Crystal & Space group & Case & Theory & Remark & Highest optical phonon frequency at Γ [cm^-1] & experiment \\
\hline
rock-salt ZrN & #225 & (001) in-plane biaxial strain of +1.5%, no out-of-plane cell relaxation & AM05 & without LO-TO splitting & 497 & - \\
TiSnSSe$_{3}$ & - & atomically thin sheet, ε$_{xx}$ = +2%, other strain components zero, x ∥ shortest lattice vector & PET-OMAD-S (machine-learned potential) & without LO-TO splitting & 312 & - \\
ordered In$_{0.5}$Ga$_{0.5}$Se$_{0.5}$Te$_{0.5}$ & #160 & (0001) plane strained biaxially by -1.2% & PET-OMat-S+D3(BJ) (machine-learned potential) & without LO-TO splitting & 252 & - \\
GaTe & - & atomically thin sheet & WC & without LO-TO splitting & 289 & - \\
VAlO$_{3}$ & #155 & - & MACE-MPA-0 (machine-learned potential) & without LO-TO splitting & 705 & - \\
CoPt$_{2}$NiSi$_{4}$ & #6 & - & MACE-MPA-0 (machine-learned potential) & without LO-TO splitting & 382 & - \\
WVS4 & - & sheet, +1.6% biaxial strain in its plane & DFT-PBEsol & without LO-TO splitting & 413 & - \\
Ni$_{2}$Al$_{3}$ & #164 & constrained to the Pt$_{2}$Al$_{3}$ lattice & PET-OMat-S (machine-learned potential) & without LO-TO splitting & 266 & - \\
ordered Hg$_{0.5}$Mg$_{0.5}$Se$_{0.5}$Te$_{0.5}$ & #25 & - & DFT-PBE & without LO-TO splitting & 257 & - \\
ordered Ta$_{0.25}$Nb$_{0.75}$Sb & #25 & - & MACE-MPA-0 (machine-learned potential) & without LO-TO splitting & 209 & - \\
epsilon-FeSi & P213 & -3% uniaxial strain along [001], other dimensions held & DFT-PBE & without LO-TO splitting & 494 & unstrained FeSi (cubic B20, P213): highest zone-centre phonon = 454 cm⁻¹ (single crystal, 4 K, far-infrared reflectivity) \\
Cd$_{4}$Zn$_{2}$S$_{5}$Te & #156 & under an applied pressure of 0.5 GPa & PET-OMAD-S (machine-learned potential) & without LO-TO splitting & 326 & - \\
Ga2GeSiO7 & Cm & - & DFT-PBEsol & without LO-TO splitting & 1102 & - \\
anatase TiO$_{2}$ & - & under uniaxial strain of -1% in the [001] direction & GFN1-xTB (tight binding) & without LO-TO splitting & 533 & unstrained TiO2 (anatase, I41/amd): highest zone-centre phonon = 639 cm⁻¹ (powder, Raman) \\
CsAu$_{3}$Se$_{2}$ & #164 & (10$\bar{1}$0) plane strained biaxially by -2.25% & RPBE & without LO-TO splitting & 233 & - \\
Pd$_{2}$Pt$_{3}$Ni$_{3}$ & #47 & - & EAM (force field) & without LO-TO splitting & 243 & - \\
Mg$_{2}$CaHgSe$_{4}$ & #160 & - & SevenNet-l3i5 (machine-learned potential) & without LO-TO splitting & 263 & - \\
ordered Ga$_{0.5}$Al$_{0.5}$P & #160 & (0001) in-plane biaxial strain of -3.6%, no out-of-plane cell relaxation & DFT-PBEsol & without LO-TO splitting & 485 & - \\
Mn6ZnGeC2 & P4/mmm & - & DFT (LDA) & without LO-TO splitting & 771 & - \\
Al$_{3}$NPAs & #156 & (0001) plane strained biaxially by +2% & DFT-r2SCAN & without LO-TO splitting & 693 & - \\
In$_{2}$GaN$_{2}$As & #44 & - & DFT-PBEsol & without LO-TO splitting & 557 & - \\
ScIn$_{2}$AlO$_{6}$ & #146 & - & DFT-PBEsol & without LO-TO splitting & 632 & - \\
Si$_{3}$C$_{5}$ & #215 & - & SevenNet-l3i5 (machine-learned potential) & without LO-TO splitting & 853 & - \\
Ge$_{3}$Hf$_{3}$N$_{8}$ & #166 & - & PET-OMAD-S+D3(BJ) (machine-learned potential) & without LO-TO splitting & 807 & - \\